Q: What does DFT-HSE06 give for TaNb6Zn in Pm-3, cubic?
A: The average volume per atom is 17.6 Å³ per atom.

Q: What does r²SCAN+D4 give for HgZn2S3 in Cm, monoclinic?
A: The average volume per atom is 21.3 Å³ per atom.

Task: estimate the DFT-r2SCAN result for SrPdAg4 in P-6m2, hexagonal (ε_biax = -1% in the (10-10) plane).
Answer: average volume per atom 20.6 Å³ per atom

Q: What does PET-OMat-S (machine-learned potential) give for MgCo5 in P-62m?
A: The average volume per atom is 11.8 Å³ per atom.

Q: What does r²SCAN+rVV10 give for MgZrCu4 in F-43m, cubic?
A: The average volume per atom is 14.2 Å³ per atom.

Task: estimate the DFT-PBEsol result for ordered Nb0.25Ta0.75 in P4_2/mmc, tetragonal.
Answer: average volume per atom 18.1 Å³ per atom

Task: estimate the BEEF-vdW result for LaYTl2Te4 in P2/m, monoclinic.
Answer: average volume per atom 38.0 Å³ per atom

Task: estimate the DFT-r2SCAN result for TiV2Co6Sn3 in Immm, orthorhombic (under 8 GPa pressure).
Answer: average volume per atom 13.0 Å³ per atom

Task: estimate the HSE12s result for MoPd3 in P63/mmc.
Answer: average volume per atom 14.6 Å³ per atom

Task: estimate the MACE-MPA-0 (machine-learned potential) result for RbO3 in P21 (remark: doubtful: it relaxed to a cell whose proportions differ from the given one's by over 8%).
Answer: average volume per atom 19.5 Å³ per atom

Q: What does SevenNet-l3i5 (machine-learned potential) give for NiSb2 in Fm-3m?
A: The average volume per atom is 22.1 Å³ per atom.
Experiment gives NiSb2 (Pnnm) a volume of 19.00 Å³/atom (diffraction).

Q: What does DFT-HSE06 give for NbCoGa2 in P4/mmm, tetragonal?
A: The average volume per atom is 14.2 Å³ per atom.

Q: What does vdW-DF give for ordered BaHf0.5Ti0.5RhP2 in C222, orthorhombic?
A: The average volume per atom is 22.6 Å³ per atom.

Task: estimate the DFT-HSE06 result for ordered Sc0.25Al0.75N in Amm2, orthorhombic.
Answer: average volume per atom 11.8 Å³ per atom

Task: estimate the DFT-PBEsol result for L12 NbRh3.
Answer: average volume per atom 14.2 Å³ per atom
Experimentally, NbRh3 (Pm-3m) has a volume of 14.34 Å³/atom (diffraction).

Q: What does r²SCAN+SOC give for RuPt in Pmmn, orthorhombic?
A: The average volume per atom is 14.4 Å³ per atom.